Computed values

Q: What does GGA-PBEsol give for fcc copper?
A: The volume per atom is 11.5 Å³ per atom.
Measurements on it find a volume of 11.83 Å³/atom (diffraction).

Q: What does GGA-PBEsol give for zeta-Nb4C3?
A: The unit-cell parameter a is 3.123 Å and the unit cell dimension c is 30.42 Å.
Experimentally, it has a = 3.14, c = 30.1 Å (laitakarite type).

Q: What does r²SCAN give for ZrTiSi2Ge2 [P2]?
A: The formation energy from the elements is -0.46 eV/atom.

Q: What does LDA give for the (100) surface plane of tetragonal BaZnAsF [P4/nmm, no. 129] (4.2 Å film) (remark: doubtful: it includes the strain energy of another functional's geometry)?
A: The surface energy σ is 0.72 J/m^2.

Q: What does HSE06@PBE give for monoclinic silica (SiO2) [Cc, no. 9]?
A: The calculated lowest direct bandgap is 7.362 eV.
Experimentally, SiO2 (P42/mnm) has an optical gap of 8.75 eV (single crystal, 290 K, optical absorption threshold).

Task: estimate the GGA-PBEsol result for a (001) film of ruthenium (Ru) (about 10 Å thick).
Answer: density of states within about 0.2 eV of the Fermi energy 1.536 states/eV per atom

Q: What does r²SCAN give for rhombohedral In2AlGaZn2O8 [R3m, no. 160]?
A: The formation energy from the elements is -2.08 eV/atom.

Task: estimate the GGA-PBE result for a barium-on-strontium substitution in tetragonal SrAl4 [I4/mmm, no. 139] (1 in 5).
Answer: density of states within about 0.4 eV of the Fermi energy 0.285 states/eV per atom

Task: estimate the GGA-PBE result for the (100) surface of RhGe [Pnma] (11.3 Å film).
Answer: density of states within about 0.2 eV of the Fermi energy 0.588 states/eV per atom

Q: What does optB88-vdW give for a sheet of rhombohedral chromium(III) chloride [R-3, no. 148] (2 layers)?
A: The ionisation energy is 6.80 eV.

Task: estimate the r²SCAN result for Co2NiCu [Pmm2].
Answer: density of states within about 0.4 eV of the Fermi energy 0.874 states/eV per atom, spin polarisation near the Fermi level -67.56 % and highest spin moment of any atom 1.919 Bohr magnetons

Q: What does rigid-ion Morse (force field) give for the (11-20) surface of BaSrO2 [R-3m] (3.8 Å film)?
A: The surface energy σ is 0.96 J/m^2.

Task: estimate the r²SCAN result for a neutral He interstitial in Rh3Si2 [P-3m1] (under -1% of biaxial strain in the (0001) plane, 30-atom cell).
Answer: density of states within about 0.4 eV of the Fermi energy 0.208 states/eV per atom

Task: estimate the MACE-MPA-0 (machine-learned potential) result for an yttrium-on-hafnium substitution in rock-salt hafnium carbide [Fm-3m, no. 225] (1 in 16).
Answer: substitution energy 2.29 eV

Task: estimate the GGA-PBE result for neutral antisite selenium on the antimony sublattice (site 1 of 2) in a sheet of GeSb2SeTe3 (28-atom cell) (remark: doubtful).
Answer: electron work function 4.86 eV

Q: What does HSE06@PBE give for the (11-20) surface plane of trigonal GaAlN2 [P3m1, no. 156] (4.7 Å film)?
A: The calculated lowest direct bandgap is 2.849 eV.